Crystal, Space group, Case, Functional, Remark, Result, measured
CaMgAsCl, "R-3m, rhombohedral", at 3 GPa, HSE06+D3, -, lowest optical phonon at the zone centre (negative if imaginary) 84.33 cm⁻¹, -
SrTiSi2O7, "Cmcm, orthorhombic", under uniaxial strain of +0.75% in the [001] direction, HSE06 hybrid DFT, -, "computed smallest direct gap 5.884 eV; energy relative to the unstrained cell 0.572 meV/atom; uniaxial stress, positive in tension 1.949 GPa", -
cubic spinel ZnGa2O4, -, "+3% [110] uniaxial strain, lateral dimensions fixed", r2SCAN meta-GGA, -, lowest optical phonon at the zone centre (negative if imaginary) 128.1 cm⁻¹, -
Sc5Co4Pd, P4/mmm, -, PET-OMat-S (machine-learned potential), without LO-TO splitting, highest zone-center phonon frequency 303 cm-1, -
FeCo2AlC, "P4/mmm, tetragonal", under biaxial strain of +2% in the (100) plane, WC, -, net magnetic moment 0.2 μB/atom, -
NbS2F2, "P-1, triclinic", at 4 GPa, r²SCAN+D3(BJ), -, volume 15 Å³/atom, -
15R-ZnS, -, -, r2SCAN meta-GGA, -, lattice constant a 3.807 Å; lattice constant c 46.80 Å; density 4.131 g/cm³; mean distance to the nearest neighbour 2.334 Å, "a = 3.82, c = 46.8 Å (15R, hexagonal axes); ZnS (phase not stated): density 4.09 g/cm³ (298 K, CVD)"
LiF, I4/mmm, -, rVV10, doubtful: two programs disagree under rVV10, volume 10 Å³/atom, LiF (Fm-3m): volume 8.17 Å³/atom (diffraction)
VTi3C2Si2, Pmm2, -, DFT (PBEsol), -, volume 13 Å³/atom, -
TaSi, "I4_1/amd, tetragonal", at the lattice parameters of TaAl, r2SCAN meta-GGA, -, "resistivity times mean free path, ρλ (in the basal plane) 8.702 10⁻¹⁶ Ω m²; resistivity times mean free path, ρλ (along c) 9.520 10⁻¹⁶ Ω m²", -
Ba2Li3Ge, "R-3m, rhombohedral", -, r2SCAN meta-GGA, doubtful: it relaxed to a cell whose proportions differ from the given one's by over 8%, density of states within about 0.2 eV of the Fermi level 0.967 states/eV per atom; shear modulus (Hill average) 4.94 GPa; Young's modulus (Hill average) 13.55 GPa; elastic constant C11 34.33 GPa; elastic constant C12 14.34 GPa; elastic constant C13 12.04 GPa, -
YPtAuAg, "I-4m2, tetragonal", under uniaxial strain of -0.5% in the [001] direction, r2SCAN meta-GGA, without LO-TO splitting, highest zone-center phonon frequency 184 cm-1, -
SrCd2TeO6, "R-3, rhombohedral", -, G0W0+BSE, -, refractive index at 589 nm with excitons 2.000, -
Pd2Ag2Zn, I4/mmm, -, r2SCAN meta-GGA, -, volume 15 Å³/atom, -
VO2, "Fm-3m, cubic", -, r2SCAN meta-GGA, doubtful, lowest optical phonon at the zone centre (negative if imaginary) -126.6 cm⁻¹, -
SO3, "P2_1/c, monoclinic", under biaxial strain of +0.75% in the (001) plane, HSE06+D3(BJ), -, "computed smallest direct gap 7.819 eV; energy relative to the unstrained cell 0.221 meV/atom; mean in-plane stress, positive in tension 0.348 GPa", -
Sc6OsRu3Au2, "I4mm, tetragonal", -, DFT (PBEsol), -, volume 17 Å³/atom, -
Co2HfSi2, "I4/mmm, tetragonal", under biaxial strain of +1% in the (110) plane, WC, -, computed band gap 0.0 eV, -
Mg2Cd2HgTe5, "R3m, rhombohedral", under biaxial strain of -1.2% in the (0001) plane, GW (G₀W₀@r²SCAN), -, computed smallest direct gap 1.461 eV, -
MgYPdGa, "F-43m, cubic", -, r2SCAN meta-GGA, -, formation energy -0.7 eV/atom, -
KAuS2, Pmmm, -, PET-OMat-S (machine-learned potential), -, volume 27 Å³/atom, -
NiAs-type SnCu, -, under biaxial strain of +2.4% in the (10-10) plane, HSE06 hybrid DFT, -, "energy relative to the unstrained cell 8.412 meV/atom; mean in-plane stress, positive in tension 2.676 GPa", -
K2SCl4IBr, I4, -, optB88-vdW, -, computed band gap 1.6 eV, -
LaNiCuGa, "R3m, rhombohedral", -, vdW-DF-cx, -, formation energy -0.4 eV/atom, -